[PBE+D3(BJ)] cubic CsPbF3 (space group Pm-3m), (001) biaxial strain, ε = +0.75%: cell volume per atom = 23 Å3/atom; vs experimental value: unstrained CsPbF3 (Pm-3m): volume 22.12 Å³/atom (diffraction)
[PBE+U] intermetallic Gd2Ru3Tl9 (space group Cmcm): cell volume per atom = 24 Å3/atom
[bond-order (force field)] zinc-blende CdTe (space group F-43m), -1% uniaxial strain along [111]: cell volume per atom = 34 Å3/atom; vs experimental value: unstrained CdTe (F-43m): volume 34.01 Å³/atom (diffraction)
[optB88-vdW] titanium molybdenum germanide (TiMoGe2) (space group P-6m2), (0001) biaxial strain, ε = +1.6%: cell volume per atom = 17 Å3/atom